- LiTiPO5 in Pnma: LDA lattice constant a 7.257 Å, lattice constant b 6.338 Å, lattice constant c 7.143 Å [observed: a = 7.401, b = 6.375, c = 7.235 Å (diffraction, on the paper's own axes)]
- InGa3N4 in P63mc, Al substituting for Ga, 1 in 12: r²SCAN lattice constant a 6.535 Å, lattice constant c 5.306 Å, mean distance from the doped site to its 4 nearest neighbours 1.910 Å, change in volume per atom -0.537 %
- ScTe in P63/mmc, Cl substituting for Te (site 1 of 2), 6.25% Cl: r²SCAN lattice constant a 4.126 Å, lattice constant c 13.81 Å, mean distance from the doped site to its 6 nearest neighbours 3.157 Å, change in volume per atom -0.190 %
- orthorhombic Pb$_{5}$SeTe$_{4}$ in Fmmm: GGA-PBE lattice constant a 6.443 Å, lattice constant b 6.533 Å, lattice constant c 32.65 Å
- trigonal Sn$_{2}$TiSSe$_{5}$ in P3m1: PBE+D3(BJ) lattice constant a 3.708 Å, lattice constant c 17.88 Å
- tetragonal Cu$_{3}$SbSe$_{4}$ in I-42m: GGA-PBE lattice constant a 5.729 Å, lattice constant c 11.40 Å, density 5.573 g/cm³, mean distance to the nearest neighbour 2.451 Å, shortest distance between two atoms 2.421 Å [observed: a = 5.654 Å, density 6 g/cm³ (298 K, pycnometric)]
- orthorhombic RuSrO$_{3}$ in Imma: GGA-PBEsol lattice constant a 5.485 Å, lattice constant b 7.773 Å, lattice constant c 5.585 Å
- IrCu in R-3m: GGA-PBEsol lattice constant a 2.662 Å, lattice constant c 12.65 Å
- monoclinic Al$_{4}$Ga$_{4}$P$_{3}$As$_{5}$ in Pm, tin-for-gallium substitution (site 4 of 4), 1 in 8: GGA-PBEsol lattice constant a 6.879 Å, lattice constant b 3.977 Å, lattice constant c 12.98 Å, mean distance from the doped site to its 4 nearest neighbours 2.590 Å, change in volume per atom 1.893 %
- SiSn in R-3m, Al substituting for Sn, 7.14% Al: GGA-PBEsol lattice constant a 4.132 Å, lattice constant c 21.29 Å, mean distance from the doped site to its 4 nearest neighbours 2.551 Å, change in volume per atom -1.744 %
- tetragonal HgLa in P4/mmm, zinc-for-mercury substitution, under +3% of biaxial strain in the (001) plane, 1 in 16: GGA-PBEsol lattice constant a 3.957 Å, lattice constant c 3.650 Å, mean distance from the doped site to its 14 nearest neighbours 3.527 Å, change in volume per atom -0.461 %
- hexagonal VN in P6$_{3}$/mmc: r²SCAN lattice constant a 2.749 Å, lattice constant c 5.270 Å
- trigonal SnCdPb$_{4}$Te$_{6}$ in P-3m1, silver-for-lead substitution (site 2 of 2), 1 in 12: GGA-PBE lattice constant a 4.541 Å, lattice constant c 22.32 Å, mean distance from the doped site to its 6 nearest neighbours 3.106 Å, change in volume per atom -1.919 %
- hexagonal MoZrN$_{2}$ in P-6m2, carbon-for-nitrogen substitution, 1 in 18: GGA-PBEsol lattice constant a 2.985 Å, lattice constant c 5.566 Å, mean distance from the doped site to its 7 nearest neighbours 2.259 Å, change in volume per atom 0.214 %
- cubic Ru in Fm-3m, aluminum on a lattice site, 1 in 27: GGA-PBE lattice constant a 3.812 Å, mean distance from the doped site to its 12 nearest neighbours 2.742 Å, change in volume per atom 0.319 %
- rhombohedral BiSnSbTe$_{4}$ in R3m, iodine-for-tellurium substitution (next to 3 Bi and 3 Sn), 1 in 16: rev-vdW-DF2 lattice constant a 4.444 Å, lattice constant c 41.48 Å, mean distance from the doped site to its 6 nearest neighbours 3.348 Å, change in volume per atom 1.290 %
- CoCuSi2 in Pmc21, Pd substituting for Co, 1 in 8: GGA-PBEsol lattice constant a 3.389 Å, lattice constant b 5.640 Å, lattice constant c 5.179 Å, mean distance from the doped site to its 6 nearest neighbours 2.431 Å, change in volume per atom 1.831 %
- SnSiSTe3, sheet: GGA-PBEsol lattice constant a 3.764 Å, lattice constant b 6.625 Å, mean distance to the nearest neighbour 2.557 Å, height between the outermost atoms 3.388 Å, mean distance from Te to its 3 nearest neighbours 2.803 Å
- Mg2Zn3O5 in R3m, Mn substituting for Zn (site 3 of 3), 16.7% Mn: GGA-PBEsol lattice constant a 3.240 Å, lattice constant c 39.57 Å, mean distance from the doped site to its 4 nearest neighbours 2.012 Å, change in volume per atom 1.040 %
- tetragonal Sc$_{2}$MgS$_{4}$ in I4$_{1}$/amd, titanium-for-scandium substitution, 1 in 8: r²SCAN lattice constant a 7.518 Å, lattice constant c 10.62 Å, mean distance from the doped site to its 6 nearest neighbours 2.519 Å, change in volume per atom -1.021 %
- monoclinic WNbTaSi$_{6}$ in P2, gallium-for-silicon substitution (next to 1 Nb, 9 Si, 1 Ta and 3 W), 1 in 24: GGA-PBEsol lattice constant a 4.712 Å, lattice constant b 6.527 Å, lattice constant c 4.739 Å, mean distance from the doped site to its 14 nearest neighbours 2.827 Å, change in volume per atom 0.517 %
- tetragonal NbLaO$_{4}$ in I4$_{1}$/a: GGA-PBEsol lattice constant a 5.368 Å, lattice constant c 11.49 Å, density 5.937 g/cm³, mean distance to the nearest neighbour 1.969 Å, shortest distance between two atoms 1.867 Å [observed: NbLaO4 (monoclinic, C2/c): density 5.906 g/cm³ (powder, X-ray density, XRD unit cell)]
- In4N3P in P-43m: r²SCAN lattice constant a 5.224 Å
- Sn3S2Se4 in P3m1, Sb substituting for Sn (site 3 of 3), 1 in 12: PBE+D3(BJ) lattice constant a 3.780 Å, lattice constant c 17.89 Å, mean distance from the doped site to its 6 nearest neighbours 2.751 Å, change in volume per atom -0.230 %
- cubic Pt in Fm-3m: LDA lattice constant a 3.888 Å, density 22.05 g/cm³, mean distance to the nearest neighbour 2.749 Å, shortest distance between two atoms 2.749 Å [observed: a = 3.92 Å (cubic), density 21.45 g/cm³ (pure)]
- GeBi2Se2Te2 in R-3m: GGA-PBEsol lattice constant a 4.136 Å, lattice constant c 39.16 Å, density 7.760 g/cm³, mean distance to the nearest neighbour 2.921 Å, shortest distance between two atoms 2.784 Å
- monoclinic Al$_{3}$GaO$_{6}$ in Cm, fluorine-for-oxygen substitution (site 1 of 6), 1 in 18: GGA-PBEsol lattice constant a 12.04 Å, lattice constant b 2.977 Å, lattice constant c 5.751 Å, mean distance from the doped site to its 3 nearest neighbours 2.105 Å, change in volume per atom 2.672 %
- monoclinic AlInSb$_{2}$ in Cm: GGA-PBE lattice constant a 6.438 Å, lattice constant b 5.751 Å, lattice constant c 6.404 Å, density 6.145 g/cm³, mean distance to the nearest neighbour 2.860 Å, β of the conventional cell 118.6 °
- cuprite-type Ag$_{2}$O, fluorine-for-oxygen substitution, 1 in 8: GGA-PBE lattice constant a 4.865 Å, mean distance from the doped site to its 4 nearest neighbours 2.261 Å, change in volume per atom 3.317 %
- rhombohedral CdCaC$_{2}$O$_{6}$ in R-3, boron-for-carbon substitution, 1 in 8: GGA-PBEsol lattice constant a 4.986 Å, lattice constant c 16.55 Å, mean distance from the doped site to its 3 nearest neighbours 1.370 Å, change in volume per atom 0.325 %
- GaAlN2 in R3m: GGA-PBEsol lattice constant a 3.138 Å, lattice constant c 15.37 Å
- trigonal ZnCd$_{2}$MgS$_{4}$ in P3m1: GGA-PBEsol lattice constant a 4.003 Å, lattice constant c 13.12 Å, density 4.037 g/cm³, mean distance to the nearest neighbour 2.426 Å, shortest distance between two atoms 2.322 Å